Calculated properties

Task: estimate the CHGNet 0.3.0+D3(BJ) (machine-learned potential) result for Ag1 Mg1 P1 [No. 62] (+3% biaxial strain in the (001) plane).
Answer: energy relative to the unstrained cell 5.761 meV/atom and mean in-plane stress, positive in tension 2.399 GPa

Task: estimate the HSE06 result for Cr1 Hf1 N3 Zr1 [No. 156] (+0.75% uniaxial strain along [1-100]).
Answer: theoretical band gap 0.00 eV

Q: What does GFN1-xTB (tight binding) give for Ga3 In1 N4 [No. 186] (+1.12% shear strain between [1-100] and [0001])?
A: The energy relative to the unstrained cell is 0.190 meV/atom and the shear stress is 0.394 GPa.

Task: estimate the GGA-PBE result for Na2 Nb1 O6 Ta1 [No. 146].
Answer: lattice constant a 5.382 Å, lattice constant c 15.92 Å, density 5.187 g/cm³, mean distance to the nearest neighbour 2.010 Å, shortest distance from Na to its first shell of neighbours 2.384 Å and longest distance from Na to its first shell of neighbours 2.527 Å

Q: What does GGA-PBEsol give for Co1 Ge4 Ni2 Ru1 [No. 6] (+2.4% uniaxial strain along [010], other dimensions held)?
A: The theoretical band gap is 0.00 eV.

Task: estimate the GGA-PBEsol result for an atomically thin sheet of Br1 Ga1 S1 (+0.5% biaxial strain in its plane).
Answer: theoretical smallest direct gap 1.532 eV

Task: estimate the PET-OMat-S+D3(BJ) (machine-learned potential) result for Mg2SiO4 [P-3m1].
Answer: lowest optical phonon at the zone centre (negative if imaginary) 137.8 cm⁻¹

Q: What does r²SCAN give for Pd1 Pt1 Si2 [No. 9] (+3% biaxial strain in the (010) plane)?
A: The density of states within about 0.4 eV of the Fermi level is 0.239 states/eV per atom.

Task: estimate the GGA-PBEsol result for Al2 As1 In2 N3 [No. 8] (-2.4% uniaxial strain along [010]).
Answer: energy relative to the unstrained cell 3.655 meV/atom and uniaxial stress, positive in tension -3.075 GPa

Task: estimate the GGA-PBE result for wurtzite magnesium telluride (+1.2% biaxial strain in the (0001) plane).
Answer: volume 34.9 Å³/atom
As measured, unstrained MgTe (P63mc) has a volume of 32.42 Å³/atom (diffraction).

Q: What does PET-OMat-S (machine-learned potential) give for C1 Cr1 N2 W2 [No. 38]?
A: The bulk modulus is 360 GPa.

Task: estimate the GGA-PBE result for β-GaAlO3 [No. 12] (-3% uniaxial strain along [010]).
Answer: lattice constant a 12.47 Å, lattice constant b 2.936 Å, lattice constant c 5.762 Å, density 4.676 g/cm³, mean distance to the nearest neighbour 1.811 Å and shortest distance from Ga to its first shell of neighbours 1.937 Å

Q: What does r²SCAN give for Co5 Fe2 [No. 139] (-1.5% biaxial strain in the (001) plane) (remark: doubtful)?
A: The energy relative to the unstrained cell is 3.508 meV/atom and the mean in-plane stress, positive in tension is -3.221 GPa.

Task: estimate the r²SCAN result for an atomically thin sheet of gold(I) iodide (remark: doubtful: it relaxed to a cell whose proportions differ from the given one's by over 8%).
Answer: theoretical band gap 2.23 eV

Task: estimate the SevenNet-l3i5 (machine-learned potential) result for Al1 Ga1 In1 P3 [No. 156].
Answer: volume 22.5 Å³/atom

Q: What does GGA-PBEsol give for Ba1 O6 Sc2 Sn1 [No. 155] (at 12 GPa)?
A: The volume is 12.2 Å³/atom.

Q: What does GGA-PBEsol give for Ni1 Pd1 Pt2 Si4 [No. 6] (+2% biaxial strain in the (100) plane)?
A: The lattice constant a is 5.347 Å, the lattice constant b is 3.594 Å, the lattice constant c is 5.988 Å, the density is 9.632 g/cm³, the mean distance to the nearest neighbour is 2.384 Å and the shortest distance from Si to its first shell of neighbours is 2.352 Å.

Task: estimate the r²SCAN result for Al8 As7 Sb1 [No. 6] (-2.4% uniaxial strain along [010]).
Answer: longest distance from Sb to its first shell of neighbours 2.634 Å and mean transverse strain 0.556 %

Q: What does r²SCAN give for S6 Sn2 V1 [No. 164] (at 1 GPa) (remark: doubtful: the average over energy may be far from the value at the Fermi level itself, and can even change the other way)?
A: The density of states within about 0.2 eV of the Fermi level is 0.280 states/eV per atom.

Q: What does PBE+D3(BJ) give for Bi2 Cl2 Sc1 Ta1 [No. 10]?
A: The volume is 24.1 Å³/atom.

Task: estimate the HSE06 result for rock-salt sodium iodide (at 3 GPa).
Answer: theoretical smallest direct gap 5.120 eV
In the lab, NaI (Fm-3m) at ambient pressure shows a band gap of 5.9 eV (at an uncertain temperature).

Task: estimate the GGA-PBE result for Ag1 Co2 Ta1 [No. 225] (on the lattice of TaRu2Ag) (remark: doubtful).
Answer: density of states within about 0.2 eV of the Fermi level 0.553 states/eV per atom

Task: estimate the PET-MAD-S 1.6 (machine-learned potential) result for Ba1 Ge3 O9 Sn1 [No. 188] (at 8 GPa).
Answer: volume 14.3 Å³/atom
In experiments on Ba1 Ge3 O9 Sn1 (P-6c2) at ambient pressure, the volume is 15.04 Å³/atom (diffraction).

Task: estimate the PET-OMat-S (machine-learned potential) result for hexagonal tungsten carbide (-3% biaxial strain in the (0001) plane).
Answer: energy relative to the unstrained cell 52.78 meV/atom and mean in-plane stress, positive in tension -28.06 GPa

Q: What does r²SCAN give for Ga1 N6 Sc4 Y1 [No. 8]?
A: The hole mass (harmonic mean over directions) is 0.404 m_e.

Task: estimate the PBE+U result for Ge1 O5 Sr1 V1 [No. 15].
Answer: lattice constant a 6.877 Å, lattice constant b 9.183 Å, lattice constant c 7.200 Å and β of the conventional cell 113.4 °

Task: estimate the SevenNet-l3i5 (machine-learned potential) result for Co4 Ge4 Sr1 Zr1 [No. 12] (+0.75% biaxial strain in the (010) plane).
Answer: energy relative to the unstrained cell 0.933 meV/atom and mean in-plane stress, positive in tension 1.241 GPa

Q: What does r²SCAN give for Hf1 Si2 Ti1 [No. 65]?
A: The theoretical band gap is 0.00 eV.

Task: estimate the GGA-PBEsol result for Cs2K3CuO2Te [P-4m2].
Answer: mean electron mass 0.47 m_e

Q: What does r2SCAN+rVV10 give for Ca2 O6 Ti1 Zr1 [No. 87]?
A: The energy of formation is -3.53 eV/atom.

Task: estimate the GFN1-xTB (tight binding) result for Mo1 S1 Se1 [No. 187] (+1% uniaxial strain along [0001]) (remark: doubtful: it relaxed to a cell whose proportions differ from the given one's by over 8%; without LO-TO splitting).
Answer: top optical phonon 390 cm-1
Measurements on Mo1 S1 Se1 (Janus 2H-type monolayer, P3m1) find a highest zone-centre phonon of 441 cm⁻¹ (monolayer, 298 K, Raman).

Q: What does PBE0+D4 give for sodium telluride [No. 194] (at 0.5 GPa)?
A: The theoretical band gap is 2.37 eV.